Simulation summary

Q: What does r²SCAN+D3(BJ) give for orpiment (As2S3) in P21/c?
A: The mean atomic volume is 23.6 Å³ per atom.
Experiment gives it a volume of 23.38 Å³/atom (diffraction).

Q: What does PET-OMat-S (machine-learned potential) give for Al₂Ga₂AsN₃ in P3m1?
A: The mean atomic volume is 14.7 Å³ per atom.

Task: estimate the DFT-r2SCAN result for AlB₂P₃ in P3m1.
Answer: mean atomic volume 14.4 Å³ per atom

Task: estimate the HISS result for MnCr₂Ti in F4̄3m.
Answer: mean atomic volume 11.8 Å³ per atom

Task: estimate the PET-OMat-S (machine-learned potential) result for CuRuLa₄ in Cmmm.
Answer: mean atomic volume 33.7 Å³ per atom

Q: What does vdW-DF-C09 give for HfSnS4 in P3m1 (-0.75% biaxial strain in the (0001) plane)?
A: The mean atomic volume is 22.1 Å³ per atom.

Task: estimate the PET-MAD-S 1.6 (machine-learned potential) result for stannite Cu2CdSnSe4 in I-42m (+3% uniaxial strain along [001]).
Answer: mean atomic volume 24.7 Å³ per atom
When unstrained Cu2CdSnSe4 (I-42m) is measured, the volume is 24.26 Å³/atom (diffraction).

Task: estimate the LAK result for Al₂Y₆C in Fm3̄m.
Answer: mean atomic volume 26.0 Å³ per atom

Task: estimate the DFT-HSE06 result for chromium disilicide in I4/mmm.
Answer: mean atomic volume 11.5 Å³ per atom
Experimentally, CrSi2 (P6422) has a volume of 12.02 Å³/atom (diffraction).

Q: What does DFT-HSE06 give for Sn₅SSe₄ in C2/m?
A: The mean atomic volume is 26.6 Å³ per atom.

Task: estimate the PET-OMat-S (machine-learned potential) result for Sn2GeSi in I-42d.
Answer: mean atomic volume 29.0 Å³ per atom

Task: estimate the DFT-r2SCAN result for Y₄GePTe₂ in P2/m.
Answer: mean atomic volume 26.8 Å³ per atom

Task: estimate the DFT-HSE06 result for GaBa in Cmcm.
Answer: mean atomic volume 35.7 Å³ per atom

Task: estimate the DFT-PBEsol result for caesium hexachlorogermanate in Fm3̄m.
Answer: mean atomic volume 29.6 Å³ per atom
Experimentally, it has a volume of 29.56 Å³/atom (diffraction).

Task: estimate the SevenNet-l3i5 (machine-learned potential) result for TlMgNaF₄ in I4mm.
Answer: mean atomic volume 15.9 Å³ per atom

Q: What does r²SCAN+rVV10 give for silicon(IV) oxide in Pnma?
A: The mean atomic volume is 8.3 Å³ per atom.
In the lab, SiO2 (P3221) shows a volume of 12.55 Å³/atom (diffraction).